Crystal	Symmetry	System	Theory	Remark	Result	measured
tetragonal As2NbSi2Ti	P4mm	Mo at the Ti position, 1 in every 4 substituted	GGA-PBEsol	-	substitution energy 0.8 eV	-
monoclinic S3TeW2	P2/m	-	r²SCAN+D3(BJ)	-	mean electron effective mass 0.55 electron masses	-
orthorhombic SSe3W2	Pmm2	neutral S monovacancy, 24-site supercell	M05-2X	-	theoretical widest gap near the Fermi level 2.992 eV; theoretical gap between filled and empty levels 2.992 eV	-
tetragonal CoGa5Rh4	P4/mmm	-	r²SCAN	doubtful	shear modulus (Hill average) 81.57 GPa; Young's modulus (Hill average) 215.1 GPa; elastic constant C11 305.3 GPa; elastic constant C12 143.8 GPa; elastic constant C13 152.5 GPa; elastic constant C33 267.8 GPa	-
hexagonal GeI2	P63mc	2D form, number of layers: 4	HSE	-	theoretical band gap 2.6 eV	bulk GeI2 (P-3m1): band gap 2.59 eV (optical measurement)
tetragonal In4Rh5Zr	P4/mmm	(110) surface plane, 6.9 Å thin film	r²SCAN	-	work function 4.6 eV	-
tetragonal AlMo6Pt	P-4m2	neutral O interstitial defect, 32-site supercell	HSE	-	density of states within about 0.4 eV of the Fermi level 0.473 states/eV per atom	-
Cr5Mn	-	(100) film, about 13 Å thick ({100} on the underlying cubic axes), with Ti for the outermost Cr	PBEsol+DMFT	-	largest lasting moment of a d shell in the paramagnet 0.299 μB; largest instantaneous moment of a d shell 1.957 μB; mass enhancement of the quasiparticles 1.278	-
trigonal CdO6TeTi	P312	neutral Cu interstitial defect, 27-site supercell	r²SCAN	-	largest shift of a host atom 0.252 Å	-
Sc2S3	Fddd	(001) surface, 16.4 Å film	r²SCAN+D3(BJ)	-	electron affinity 4.2 eV	-
rhombohedral Cr3FeMn2O8	R-3m	neutral Mn monovacancy, 28-site supercell	r²SCAN+rVV10	-	theoretical widest gap near the Fermi level 0.581 eV; theoretical gap between filled and empty levels 0.050 eV	-
Cs2IrOCl5	Cmcm	(001) surface, 12.9 Å film	HISS	-	largest spin moment on one atom 0.903 μB	-
orthorhombic CaHfO3	Cmcm	Na at the Ca position (4-fold site), 1 in every 8 substituted	MS-PBEl	doubtful: it includes the strain energy of another functional's geometry	substitution energy 4.6 eV	-
tetragonal Na2PS4Tl	I-42m	(100) surface plane, 10.6 Å thin film	HISS+SOC	-	electron affinity 3.1 eV	-
orthorhombic Mg2PtSr	Cmcm	(001) surface plane, 8.1 Å thin film	GGA-PBEsol	-	work function 3.2 eV	-
tetragonal CaGa3Ir	I4mm	neutral antisite Ca on the Ga sublattice (8-fold site), 25-atom supercell, elemental reference states	optB88-vdW	doubtful: it includes the strain energy of another functional's geometry	formation energy 0.6 eV	-
orthorhombic Ge3Y5	Fmmm	neutral H interstitial defect, 32-atom simulation cell, Y-rich chemical potentials	PET-MAD-S 1.6 (machine-learned potential)	-	formation energy -1.4 eV	-
Cd4Zn3Te7	Imm2	neutral Cd vacancy (site 3 of 4), 28-atom cell, from the pure elements	r²SCAN+D4	doubtful: it includes the strain energy of another functional's geometry	formation energy 2.9 eV	-
tetragonal MoNb2Si2	P4/mbm	-	r²SCAN	-	formation energy -0.6 eV per atom	-
monoclinic CdPbSn3Te5	Cm	-	PET-OMat-S (machine-learned potential)	doubtful: the cell and its end members may not have kept one structure	energy of mixing from PbSn4Te5 and PbCd4Te5 in the I4/m structure -1.391 meV/atom	-
monoclinic BeMnTe2	Cm	-	LDA	not the ground state	net magnetic moment 1.2 μB per atom	-
CsLi2YBr6	P1	neutral Br vacancy (site 4 of 6), 30-atom cell	r²SCAN+D3(BJ)	-	net spin moment of the cell 1 μB; largest spin moment on one atom 0.300 μB	-
monoclinic MgNa2Se4Zr	P2/m	neutral Se monovacancy (next to 2 Mg, 3 Na and 1 Zr), 32-site supercell	HSE	-	theoretical widest gap near the Fermi level 1.777 eV; theoretical gap between filled and empty levels 0.383 eV; net spin moment of the cell 0.000 μB; largest spin moment on one atom 0.007 μB	-
trigonal AlFe8Ti3	P3m1	neutral Ti monovacancy (next to 12 Fe and 4 Ti), 36-atom supercell, elemental reference states	SevenNet-0 (machine-learned potential)	-	formation energy 3.0 eV	-
trigonal Cl6LiTiTl2	P-3m1	(10-10) surface plane, 11.9 Å thin film	PET-OMat-S (machine-learned potential)	-	surface energy 0.0 J/m²	-
TaMnTe2	P21/c	-	rVV10	-	density of states within about 0.4 eV of the Fermi level 0.747 states/eV per atom; shear modulus (Hill average) 19.34 GPa; Young's modulus (Hill average) 51.38 GPa; Poisson's ratio (Hill average) 0.328	-
monoclinic AgCsF3	C2/m	-	GGA-PBEsol	-	density of states within about 0.4 eV of the Fermi level 0.259 states/eV per atom	-
orthorhombic Ge4Hf2Ni4Ti	Immm	neutral Ge monovacancy (9-fold site), 33-site supercell	LDA	-	density of states within about 0.4 eV of the Fermi level 0.482 states/eV per atom	-
monoclinic CrS6V2	C2/m	-	r²SCAN	doubtful: it includes the strain energy of another functional's geometry	formation energy -0.9 eV per atom	-
cubic BiIrSc	F-43m	-	HSE	-	density of states within about 0.2 eV of the Fermi level 0.648 states/eV per atom; mean Fermi velocity 5.225 10⁵ m/s	-
orthorhombic AuNb	Cmme	(100) surface plane, 3.6 Å thin film	MS-PBEl	-	work function 4.2 eV	-
tetragonal O4SiZr	I41/amd	Cr at the Zr position, 1 in every 6 substituted	mBEEF	-	theoretical widest gap near the Fermi level 1.302 eV; theoretical gap between filled and empty levels 0.250 eV	undoped O4SiZr (I41/amd): band gap 7.1 eV (estimate from synchrotron-excited luminescence spectra)